DFT results

formula & space group & case & functional & result & measured \\
\hline
Ba2Yb(BO3)2Cl & P21/m & - & DFT (r2SCAN) & gap slope with pressure 22.3 meV/GPa; theoretical gap slope with log volume -1.60 eV; theoretical least direct gap slope with log volume -0.54 eV; log moment slope with log volume 0.01; hydrostatic bulk modulus 71.9 GPa & - \\
PtTlF6 & R-3 & - & DFT (r2SCAN) & electrons per atom (filled shells, F 2p) 5.5; band centre from the valence band top (filled shells, F 2p) -3.93 eV & - \\
Ir5Co & Amm2 & - & DFT (r2SCAN) & elastic constant (C44) 168 GPa; elastic constant (C55) 92.0 GPa; elastic constant (C66) 107 GPa & - \\
AgCu6Pt & P4/mmm & - & DFT (r2SCAN) & mean Bader charge (Pt) -0.71 e; mean Bader charge (Cu) 0.15 e; mean Bader charge (Ag) -0.17 e & - \\
C10H12AgF4N2NbO3 & Cmme & - & r2SCAN+rVV10 & mean electron mass 1.70 electron masses & - \\
Sc2W3Si4 & P21/c & - & DFT (r2SCAN) & plasma frequency 1.76 eV; rms Fermi velocity 2.61 ×10⁵ m/s; resistivity times mean free path 45.1 ×10⁻¹⁶ Ω m²; lowest plasma frequency 1.64 eV; highest plasma frequency 1.91 eV; resistivity times mean free path along best axis 39.6 ×10⁻¹⁶ Ω m² & - \\
TiCrGeO6 & P42nm & - & hybrid DFT (HSE06) & theoretical band gap 1.90 eV & - \\
TaNbMnRu & P4mm & - & DFT (r2SCAN) & mean interband ε2 from 800 to 2500 nm 41 & - \\
CsK2AgI4 & Cmcm & - & r2SCAN+rVV10 & volume 43.2 Å³ per atom & - \\
FeTaTe3 & P21/m & - & r2SCAN+rVV10 & field gradient Vzz (Fe) -6.77 ×10²¹ V/m²; field gradient's asymmetry (Fe) 0.28; field gradient Vzz (Ta) 6.26 ×10²¹ V/m²; field gradient's asymmetry (Ta) 0.17; quadrupole coupling size (Ta) 480 MHz; highest NQR line (Ta) 102 MHz & - \\
PrCoGe & P4/nmm & - & DFT (r2SCAN) & energy of formation -0.58 eV per atom & - \\
YInTe2 & R3m & - & r2SCAN+rVV10 & bulk modulus 33 GPa & - \\
GaNa2Rb3F9 & P-3m1 & - & DFT (r2SCAN) & spin polarisation of current -100 % & - \\
SnNa2GeBr6 & R3 & - & r2SCAN+rVV10 & energy of formation -1.11 eV per atom & - \\
IrLa6S5 & C2/m & - & r2SCAN+rVV10 & unscreened plasma energy of free electrons 2.00 eV; least unscreened plasma energy over polarisations 1.88 eV; lowest plasmon 11.97 eV; plasmonic quality −ε1/ε2 at 633 nm 0.06; sunlight absorbed by an opaque piece 56 %; daylight through a 10 nm film 73 % & - \\
Sn2LaS4 & Cmcm & 119Sn Mössbauer spectrum & r2SCAN+rVV10 & isomer shift against CaSnO3 or SnO2 (Sn) 3.27 mm/s; quadrupole splitting (Sn) 0.39 mm/s; field gradient Vzz (Sn) -4.57 ×10²¹ V/m²; field gradient's asymmetry (Sn) 0.42 & - \\
Nb4Rh & R-3m & - & DFT (r2SCAN) & mean Bader charge (Nb) 0.37 e; mean Bader charge (Rh) -1.50 e & - \\
In9Ni4Mg11 & Cmmm & - & DFT (r2SCAN) & plasma frequency 6.00 eV; rms Fermi velocity 8.35 ×10⁵ m/s; resistivity times mean free path 12.0 ×10⁻¹⁶ Ω m²; lowest plasma frequency 5.42 eV; highest plasma frequency 6.98 eV; resistivity times mean free path along best axis 9.49 ×10⁻¹⁶ Ω m² & - \\
SnAuLaTe3 & Cmcm & - & hybrid DFT (HSE06) & theoretical band gap 0.61 eV & - \\
MnAgIO6 & P312 & - & DFT (r2SCAN) & distance to the next valence band of its spin 0.16 eV & - \\
Nb3CaSr4O12 & Im-3m & - & DFT (r2SCAN) & interband ε2 (3 eV) 0.04; interband ε2 (5 eV) 2.5 & - \\
Al5C3N & P63mc & - & GW (G₀W₀@r2SCAN) & theoretical band gap 1.98 eV & Al5C3N (alloy, P63/mmc): band gap 2.2 eV \\
BaSnAs & P4/nmm & - & r2SCAN+rVV10 & states at the Fermi level per eV per atom of its element (Ba 5d) 0.17; states at the Fermi level per eV per atom of its element (Sn 5s) 0.048; states at the Fermi level per eV per atom of its element (Sn 5p) 0.43; states at the Fermi level per eV per atom of its element (As 4s) 0.003; states at the Fermi level per eV per atom of its element (As 4p) 0.41 & - \\
LaTeO4Cl & C2/m & - & DFT (r2SCAN) & energy of formation -1.99 eV per atom & - \\